{"compound": "HoAs", "space_group": "Fm-3m", "method": "PBEsol, at 300 K with vibrations", "atomic volume at 300 K with phonon contributions (PBEsol) [Å3/atom]": 23.43, "experiment": "volume = 24.02 Å³/atom (diffraction)"}
{"compound": "SrPtIn", "space_group": "Pnma", "method": "DFT-r2SCAN", "cell volume per atom [Å3/atom]": 24.5}
{"compound": "Ta2Ni3S8 (tantalum nickel sulfide)", "space_group": "Pbam, orthorhombic", "method": "DFT-HSE06", "theoretical lowest direct bandgap [eV]": 1.25}
{"compound": "LiZr2S4 (lithium zirconium sulfide)", "space_group": "Fd-3m, cubic", "method": "a learned potential, quasi-harmonic to first order, on a structure that the potential relaxed and DFT didn't", "MLIP-predicted c-axis CTE at 300 K [10⁻⁶/K]": 7.7}
{"compound": "Sc2Re3Si4 (scandium rhenium silicide)", "space_group": "P21/c, monoclinic", "method": "DFT-r2SCAN", "formation energy from the elements [eV/atom]": -0.66}
{"compound": "Na2Bi5", "space_group": "P4/mbm", "method": "r²SCAN+rVV10", "signed spin polarisation of the current (majority +, minority −) [%]": 0.0, "r.m.s. velocity on the Fermi surface [10⁵ m/s]": 12.17, "lowest plasma frequency ωp along any direction [eV]": 6.25, "ρ × λ [10⁻¹⁶ Ω m²]": 11.7, "best-axis ρλ product [10⁻¹⁶ Ω m²]": 8.2, "ρ0λ along the worst transport axis [10⁻¹⁶ Ω m²]": 14.9}
{"compound": "Pd3H4 (palladium hydride)", "space_group": "Pm-3m, cubic", "method": "DFT-r2SCAN", "cell volume per atom [Å3/atom]": 8.7}
{"compound": "Li2CdOCl2", "space_group": "Cmc21, orthorhombic", "method": "r²SCAN, for one domain at 0 K", "magnitude of d33 along [001] [pC/N]": 15.4}
{"compound": "chromic anhydride", "space_group": "Ama2, orthorhombic", "method": "DFT-r2SCAN", "magnetic moment per atom [μB per atom]": 0.00}
{"compound": "Ba2N", "space_group": "R-3m", "method": "r²SCAN+D3", "magnetic moment per atom [μB per atom]": 0.00}
{"compound": "LaNi2Rh2Si (lanthanum nickel rhodium silicide)", "space_group": "Cmmm, orthorhombic", "method": "phonons alone in PBEsol, at 300 K", "300 K mean free path of conduction electrons [nm]": 6.0}
{"compound": "NiAs-type baria", "space_group": "P63/mmc, hexagonal", "method": "DFT-HSE06", "theoretical lowest direct bandgap [eV]": 3.84, "density ρ [g/cm³]": 6.23, "experiment": "BaO (NaCl type, Fm-3m): smallest direct gap = 3.98 eV (single crystal, 2 K, direct gap at X point); BaO (cubic, Fm-3m): density = 5.992 g/cm³ (single crystal, 298 K)"}
{"compound": "Na2Sn2O3 (sodium tin oxide)", "space_group": "Pmn21, orthorhombic", "method": "DFT-r2SCAN", "hole effective mass in the heaviest direction [m0]": 3.13, "energy separation between the highest and second-highest valence bands at the VBM k-point [eV]": 1.62, "minimum CB to CB+1 separation ΔE_min around the CBM [eV]": 0.00, "closest approach in energy of the top valence band to the next lower band around the VBM [eV]": 1.39, "max(⟨me*⟩, ⟨mh*⟩) [m0]": 0.61}
{"compound": "RaGaSiH", "space_group": "P63mc, hexagonal", "method": "DFT-r2SCAN", "remark": "with a line 98% as strong at 1247 cm⁻¹", "position of the strongest IR band [cm-1]": 867}
{"compound": "ZrTi2S6 (zirconium titanium sulfide)", "space_group": "P-31m, trigonal", "method": "DFT-r2SCAN", "electronic contribution to the dielectric constant": 12.23}
{"compound": "bromargyrite (silver monobromide)", "method": "DFT-r2SCAN", "theoretical band gap [eV]": 1.23, "experiment": "band gap = 2.68 eV (NaCl structure, indirect, at low temperature)"}
{"compound": "calcite-type indium(III) borate", "method": "r²SCAN, averaged at 300 K", "avg. mh* [m0]": 1.76}
{"compound": "Hf2TiSb (hafnium titanium antimonide)", "space_group": "I-4, tetragonal", "method": "DFT-r2SCAN", "theoretical band gap [eV]": 0.00}
{"compound": "LaNi5H3 (lanthanum nickel hydride)", "space_group": "P6mm, hexagonal", "method": "DFT-r2SCAN", "formation energy from the elements [eV/atom]": -0.20}
{"compound": "Li2B3N3Br2", "space_group": "P321, trigonal", "method": "r²SCAN+rVV10", "theoretical lowest direct bandgap [eV]": 4.33}
{"compound": "VH2BO5", "space_group": "P-1, triclinic", "method": "DFT-r2SCAN", "density ρ [g/cm³]": 2.89, "energy above the lowest-energy combination of other phases [meV atom⁻¹]": 57, "cohesive energy per atom [eV/atom]": 5.28}
{"compound": "Ca2H3Br", "space_group": "P-3m1", "method": "r²SCAN+rVV10", "electron DOS mass [m0]": 2.74, "electron effective mass in the lightest direction [m0]": 0.58, "effective electron mass mn* in the direction of largest mass [m0]": 0.76, "energy separation to the next conduction band at the CBM [eV]": 1.20, "DOS effective mass md* for holes [m0]": 0.39, "lowest hole effective mass in any crystal direction [m0]": 0.20}
{"compound": "CeThRh2Sb2 (cerium thorium rhodium antimonide)", "space_group": "P-4m2, tetragonal", "system": "temperature: 300", "method": "Boltzmann equation in PET-OMat, on a structure that the potential relaxed and DFT didn't", "average κL at 300 K (MLIP, BTE) [W/m·K]": 2.43, "maximum directional lattice thermal conductivity κ_lat at T = 300 K (BTE with MLIP force constants) [W/m·K]": 2.49, "κL along the lowest-κ direction at 300 K (MLIP, BTE) [W/m·K]": 2.30, "MLIP-based Boltzmann-transport lattice thermal conductivity anisotropy (highest/lowest direction) at 300 K": 1.08, "average lattice thermal conductivity without isotope scattering at 300 K from the Boltzmann transport equation with a machine-learned interatomic potential [W/m·K]": 2.43, "average fractional linewidth Γ/ω at T = 300 K from the phonon BTE with an ML potential [%]": 2.1}
{"compound": "ZrRe2", "space_group": "Fd-3m", "method": "isotropic Eliashberg theory in r²SCAN", "isotropic Migdal–Eliashberg critical temperature [K]": 17.5, "experiment": "ZrRe2 (C14, P63/mmc): superconducting temperature = 5.9 K"}
{"compound": "Th2Ir3Al9 intermetallic", "space_group": "Cmcm, orthorhombic", "method": "DFT-r2SCAN", "theoretical band gap [eV]": 0.00}
{"compound": "Li6Mg3N4", "space_group": "P3m1", "method": "DFT-r2SCAN", "ν_NQR(⁷Li) [MHz]": 0.383, "quadrupole coupling constant CQ of ⁷Li [MHz]": 0.766}
{"compound": "Cd2PtTe2Br4", "space_group": "P-3m1, trigonal", "method": "DFT-r2SCAN", "remark": "or more", "hole effective mass in the heaviest direction [m0]": 50}
{"compound": "Ba4GeNI", "space_group": "I4mm, tetragonal", "method": "DFT-r2SCAN", "density ρ [g/cm³]": 5.05, "energy above the lowest-energy combination of other phases [meV atom⁻¹]": 64, "cohesive energy per atom [eV/atom]": 3.51, "DOS at the Fermi level [per eV per atom]": 0.12}
{"compound": "Rb2Pb4O7 (rubidium lead oxide)", "space_group": "P-1, triclinic", "method": "DFT-r2SCAN", "cell volume per atom [Å3/atom]": 19.2}
{"compound": "NdRu2Ir2B4 (neodymium ruthenium iridium boride)", "space_group": "P-4, tetragonal", "system": "wavelength: 633, thickness: 10", "method": "r²SCAN+rVV10, from the optical spectrum", "intraband plasma energy ħω_p [eV]": 2.59}
{"compound": "cuprostibite (dicopper antimonide)", "method": "DFT-PBEsol", "formation energy from the elements [eV/atom]": 0.01, "experiment": "formation enthalpy = -12.6 kJ/mol (γ)"}
{"compound": "CsAgCl3", "space_group": "I4/mmm", "method": "vdW-DF3-opt2", "magnetic moment per atom [μB per atom]": 0.00}